- CaB$_2$C$_6$ (P6/mmm, hexagonal): DFT (r2SCAN) shear modulus G 82 GPa, Young's modulus (Y) 206 GPa
- half-Heusler LiMgSb (F$\bar{4}$3m, cubic), (110) surface: r2SCAN+rVV10 E$_{vac}$ − E$_{VBM}$ 4.63 eV
- Ag2ZnGeTe4 (I-4): hybrid DFT (HSE06) E$_f$ -0.28 eV per atom
- SrCa(CO3)2 (Pmc21): DFT (r2SCAN) E$_f$ -2.45 eV per atom
- cubic YSn$_3$: DFT (r2SCAN) E$_f$ -0.40 eV per atom; vs measured: formation enthalpy -209.2 kJ/mol (calorimetry)
- Y2SiS (R-3m): r2SCAN+rVV10 density 4.27 g cm⁻³, formation energy ΔE$_{cp}$ relative to the most competing phases 59 meV/atom, E$_{coh}$ 5.75 eV per atom, total density of states (TDOS) at E$_F$ 0.21 per eV per atom
- CaCuSF (P4/nmm): r2SCAN+rVV10 magnetic moment 0.00 Bohr magnetons per atom
- ZrB (zirconium monoboride) (R$\bar{3}$m, rhombohedral): DFT (PBEsol) B$_0$ 160 GPa
- BaMgCrF$_7$ (P2$_1$/c, monoclinic), (110) surface: r2SCAN+U E$_{surf}$ 0.62 J m-2
- spinel magnesium orthosilicate: DFT (r2SCAN) shear modulus G 129 GPa, Young's modulus (Y) 316 GPa; vs measured: shear modulus 119 GPa (γ, ringwoodite, spinel, single crystal, 298 K); Mg2SiO4 (orthorhombic, Pnma): Young's modulus 201 GPa (polycrystal, 293 K)
- W2Si (Fddd): DFT (PBEsol) calculated energy band gap 0.00 eV
- NaNb6Se8 (P-3): DFT (r2SCAN) volume 20.6 A^3/atom
- Li$_4$Pt$_3$Si (R32, rhombohedral): DFT (r2SCAN) B$_0$ 96 GPa
- Sr$_{16}$V$_{12}$O$_{39}$ (P1, triclinic): r2SCAN+U (remark: the magnetic order is undecided) maximum local magnetic moment 1.31 μ_B, saturation magnetisation μ_0M_s 0.03 T, E(lowest non-FM order) − E(FM) -8 meV per magnetic atom
- Ti2Ni-type Hf$_2$Co: DFT (LDA) density 13.65 g cm⁻³, formation energy ΔE$_{cp}$ relative to the most competing phases 37 meV/atom, total density of states (TDOS) at E$_F$ 0.88 per eV per atom
- pseudobrookite-type magnesium dititanate: DFT (r2SCAN) volume 11.3 A^3/atom; vs measured: volume 11.37 Å³/atom (diffraction)